CsBi2Fe2O7 (P312) by r²SCAN+U → maximum atomic magnetic moment μ_max 4.00 Bohr magnetons, magnetisation μ_0M 0.51 T, absolute DOS spin polarization at E_F 26 %, E(lowest non-FM order) − E(FM) 60 meV per magnetic atom
MnNiAs (#129) by DFT-PBE → maximum atomic magnetic moment μ_max 3.15 Bohr magnetons, magnetisation μ_0M 0.00 T, absolute DOS spin polarization at E_F 0.0 %, E(lowest non-FM order) − E(FM) -104 meV per magnetic atom
MnRhIr (#123) by DFT-r2SCAN → maximum atomic magnetic moment μ_max 3.50 Bohr magnetons, magnetisation μ_0M 0.00 T, absolute DOS spin polarization at E_F 0.0 %, E(lowest non-FM order) − E(FM) -352 meV per magnetic atom
La2Ti2Sb2O3 (#139) by DFT-r2SCAN (remark: the magnetic order is undecided) → maximum atomic magnetic moment μ_max 0.39 Bohr magnetons, magnetisation μ_0M 0.08 T, absolute DOS spin polarization at E_F 9 %, E(lowest non-FM order) − E(FM) 0.2 meV per magnetic atom
MnV2Br6 (Pnn2) by r²SCAN+rVV10 (remark: the magnetic order is undecided) → maximum atomic magnetic moment μ_max 4.48 Bohr magnetons, magnetisation μ_0M 0.00 T, E(lowest non-FM order) − E(FM) -97.8 meV per magnetic atom
K2CuPtCl6 (#4) by r²SCAN+rVV10 (remark: the magnetic order is undecided) → maximum atomic magnetic moment μ_max 0.58 Bohr magnetons, magnetisation μ_0M 0.05 T, E(lowest non-FM order) − E(FM) 0.0 meV per magnetic atom
Mn2CoSn3 (#65) by DFT-r2SCAN → maximum atomic magnetic moment μ_max 3.46 Bohr magnetons, magnetisation μ_0M 0.81 T, absolute DOS spin polarization at E_F 11 %, E(lowest non-FM order) − E(FM) 12 meV per magnetic atom
La2CuFeO6 (#148) by r²SCAN+U → maximum atomic magnetic moment μ_max 3.75 Bohr magnetons, magnetisation μ_0M 0.30 T
SrMgMnSb2 (#5) by DFT-r2SCAN → maximum atomic magnetic moment μ_max 4.33 Bohr magnetons, magnetisation μ_0M 0.00 T, E(lowest non-FM order) − E(FM) -125 meV per magnetic atom
Mn2IrPtAl (#65) by DFT-r2SCAN → maximum atomic magnetic moment μ_max 4.02 Bohr magnetons, magnetisation μ_0M 0.00 T, absolute DOS spin polarization at E_F 0.0 %, E(lowest non-FM order) − E(FM) -242 meV per magnetic atom
Mn2CoSb2 (#72) by DFT-r2SCAN → maximum atomic magnetic moment μ_max 3.91 Bohr magnetons, magnetisation μ_0M 1.07 T, absolute DOS spin polarization at E_F 16 %, E(lowest non-FM order) − E(FM) 28 meV per magnetic atom
K2NiCl5 (#123) by r²SCAN+U+rVV10 → maximum atomic magnetic moment μ_max 1.10 Bohr magnetons, magnetisation μ_0M 0.00 T, E(lowest non-FM order) − E(FM) -64 meV per magnetic atom
Na2CoFe2O5 (P21) by DFT-r2SCAN → maximum atomic magnetic moment μ_max 3.52 Bohr magnetons, magnetisation μ_0M 0.00 T, E(lowest non-FM order) − E(FM) -275 meV per magnetic atom
CsCoO2 (C2/c) by r²SCAN+U → maximum atomic magnetic moment μ_max 2.71 Bohr magnetons, magnetisation μ_0M 0.00 T, E(lowest non-FM order) − E(FM) -300 meV per magnetic atom; vs measured: CsCoO2 (Cmce): ordered moment = 2.628 μB (for Co, 300 K, neutron powder diffraction)
CaEuN (#160) by r²SCAN+rVV10 (remark: the magnetic order is undecided) → maximum atomic magnetic moment μ_max 6.55 Bohr magnetons, magnetisation μ_0M 0.00 T, absolute DOS spin polarization at E_F 0.0 %, E(lowest non-FM order) − E(FM) -1 meV per magnetic atom
Rb2TcBr6 (Fm-3m) by r²SCAN+rVV10 → maximum atomic magnetic moment μ_max 2.20 Bohr magnetons, magnetisation μ_0M 0.00 T, E(lowest non-FM order) − E(FM) -13 meV per magnetic atom
Sr2CrMoO5 (#107) by DFT-r2SCAN → maximum atomic magnetic moment μ_max 2.30 Bohr magnetons, magnetisation μ_0M 0.00 T, absolute DOS spin polarization at E_F 0.0 %, E(lowest non-FM order) − E(FM) -35 meV per magnetic atom
NaMnO2 (#14) by r²SCAN+U+rVV10 → maximum atomic magnetic moment μ_max 3.32 Bohr magnetons, magnetisation μ_0M 0.00 T, E(lowest non-FM order) − E(FM) -25.6 meV per magnetic atom; vs measured: NaMnO2 (C2/m): ordered moment = 2.92 μB (for Mn)
NaFe2O3 (#11) by r²SCAN+U → maximum atomic magnetic moment μ_max 3.91 Bohr magnetons, magnetisation μ_0M 0.18 T, E(lowest non-FM order) − E(FM) -55 meV per magnetic atom
LiLu4RhSi4 (#11) by DFT-r2SCAN → maximum atomic magnetic moment μ_max 0.16 Bohr magnetons, magnetisation μ_0M 0.05 T, absolute DOS spin polarization at E_F 2 %, E(lowest non-FM order) − E(FM) 1 meV per magnetic atom
MnTi4N5 (#139) by DFT-r2SCAN → maximum atomic magnetic moment μ_max 3.41 Bohr magnetons, magnetisation μ_0M 0.00 T, absolute DOS spin polarization at E_F 0.0 %, E(lowest non-FM order) − E(FM) -75 meV per magnetic atom
Nb2SeI5 (#9) by r²SCAN+rVV10 → maximum atomic magnetic moment μ_max 0.28 Bohr magnetons, magnetisation μ_0M 0.00 T, E(lowest non-FM order) − E(FM) -9 meV per magnetic atom
Ba3Fe3O7 (C2/c) by DFT-r2SCAN → maximum atomic magnetic moment μ_max 3.52 Bohr magnetons, magnetisation μ_0M 0.00 T, E(lowest non-FM order) − E(FM) -83 meV per magnetic atom
Rb3CrMn2As3 (#67) by r²SCAN+rVV10 → maximum atomic magnetic moment μ_max 4.05 Bohr magnetons, magnetisation μ_0M 0.00 T, absolute DOS spin polarization at E_F 0.0 %, E(lowest non-FM order) − E(FM) -236.7 meV per magnetic atom
CdV2O4 (Fddd) by DFT-r2SCAN → maximum atomic magnetic moment μ_max 1.51 Bohr magnetons; vs measured: CdV2O4 (I41/amd): ordered moment = 1.19 μB (powder, for V)
Mn3Cr2O8 (#166) by DFT-r2SCAN → maximum atomic magnetic moment μ_max 3.65 Bohr magnetons, magnetisation μ_0M 1.39 T, absolute DOS spin polarization at E_F 100 %, E(lowest non-FM order) − E(FM) 34 meV per magnetic atom
CuVCl3 (#188) by r²SCAN+rVV10 → maximum atomic magnetic moment μ_max 2.36 Bohr magnetons, magnetisation μ_0M 0.00 T, E(lowest non-FM order) − E(FM) -153 meV per magnetic atom
LiMnF5 (#59) by r²SCAN+rVV10 → maximum atomic magnetic moment μ_max 2.36 Bohr magnetons, magnetisation μ_0M 0.00 T, E(lowest non-FM order) − E(FM) -12 meV per magnetic atom
ZnFe2O4 (#160) by DFT-r2SCAN → maximum atomic magnetic moment μ_max 3.86 Bohr magnetons, magnetisation μ_0M 0.79 T, E(lowest non-FM order) − E(FM) -191 meV per magnetic atom; vs measured: ZnFe2O4 (Fd-3m): ordered moment = 3 μB (single crystal, for Fe, 6 K, single-crystal neutron diffraction); ZnFe2O4 (spinel, Fd-3m): saturation magnetisation = 0.276 T (film, nanostructure, sputtered, annealed 300 C in air, nanocrystalline, cation-disordered, field in plane)
Rb7V2Cl11 (C2/m) by r²SCAN+U → maximum atomic magnetic moment μ_max 2.39 Bohr magnetons, magnetisation μ_0M 0.00 T, E(lowest non-FM order) − E(FM) -172 meV per magnetic atom
ThUN2 (#166) by DFT-PBE → maximum atomic magnetic moment μ_max 1.11 Bohr magnetons, magnetisation μ_0M 0.00 T, absolute DOS spin polarization at E_F 0.0 %, E(lowest non-FM order) − E(FM) -3 meV per magnetic atom
Mn2InO4 (Imma) by r²SCAN+rVV10 → maximum atomic magnetic moment μ_max 3.90 Bohr magnetons, magnetisation μ_0M 0.00 T, E(lowest non-FM order) − E(FM) -45.1 meV per magnetic atom